Computed values

r²SCAN+U predicts that monoclinic TiO (NSP calculation) has an enthalpy of formation of -2.56 eV/atom. In experiments on TiO (C2/m), the formation enthalpy is -542.6 kJ/mol (298 K, Kubaschewski thermochemical tables).

hybrid DFT (HSE06) gives triclinic Cd₃Hg₇AgGdTe₄Se₈ in No. 1 a computed electronic band gap of 0.76 eV.

an estimate of Ce³⁺'s light (r²SCAN+U ΔSCF and a learned potential's force constants, scaled to measurement) predicts that NaGd2Al3Si2O12 in I41/acd has an estimated Ce³⁺ 5d→4f emission energy of 2.37 eV.

DFT (r2SCAN) gives CsSc10Te12 in P2/m an enthalpy of formation of -1.40 eV/atom.

DFT (r2SCAN) predicts that trigonal Zr₅Pt₂N₄ in No. 164 has a compression modulus of 220 GPa.

r²SCAN+rVV10 predicts that tetragonal Na₂BH₄Cl in No. 88 has an enthalpy of formation of -0.83 eV/atom.

DFT (r2SCAN) gives the (001) facet of monoclinic Cd₈Cu₁₆GeSi₈Te₇S₂₄ in No. 8 a surface energy of 0.43 J m⁻².

r²SCAN+U gives orthorhombic CrCuO₄ in No. 74 a shear modulus μ of 26 GPa and a tensile modulus of 69 GPa.